CsLu2CAs [P4mm] by PBEsol → formation energy -0.37 eV/atom
Bi3 Sn3 Th2 [R-3m], 1 + 1 superlattice by SCAN → density of states within about 0.4 eV of the Fermi level 0.571 states/eV per atom
Fe2 Pd1 [I4/mmm] by PW91 → magnetic moment 1.94 μB/atom
Ge2 Ta1 Y1 [Pmc2_1] by PBE (remark: doubtful: it includes the strain energy of another functional's geometry) → formation energy -0.39 eV/atom
HfCoNi [P-4m2], 2 + 2 superlattice by PBE → formation energy -0.40 eV/atom
GdN [Fm-3m] by WC → density of states within about 0.4 eV of the Fermi level 0.078 states/eV per atom, spin polarisation near the Fermi level 62.01 %, largest spin moment on one atom 6.939 μB [lab value: GdN (Fm-3m): ordered moment = 7 μB (film, 79.4 nm, for Gd, SQUID saturation magnetisation)]
Hg4 S1 Se2 Te1 [P3m1], 2 + 2 superlattice by PBEsol → volume 29.5 Å³/atom
Al2 As3 Ga1 In1 Sb1 [P2_1], 2 + 2 superlattice by PBEsol → formation energy -0.26 eV/atom